First-principles data

Compound  Symmetry  Case  Theory  Volume [Å3/atom]  observed
ordered TaAs0.25P0.75  Cm  -  GGA-PBEsol  16  -
ordered Cd0.2Zn0.8S0.6Te0.4  R3m  -  HISS  24  -
MgCd2SSe2  Cmc21  -  SOGGA11  29  -
Sn2PbO6  Cm  -  GGA-PBEsol  13  -
TiCoSi  P4/nmm  P = 10 GPa  HSE  12  -
TaWSe3Te  P3m1  -  LDA  21  -
LaNi2PC  Cmcm  -  optPBE-vdW  15  -
Cd6STe5  C222  -  Stillinger-Weber (force field)  32  -
Pb3Si5  Cm  -  r²SCAN  27  -
Sr2GeI6  R-3m  -  PET-OMAD-S+D3(BJ) (machine-learned potential)  37  -
Be3ZnSeTe3  R3m  -  SevenNet-l3i5 (machine-learned potential)  23  -
IrO2  P42/mnm  [110] axis strained uniaxially by +2%  LDA  11  unstrained IrO2 (P42/mnm): volume 10.68 Å³/atom (diffraction)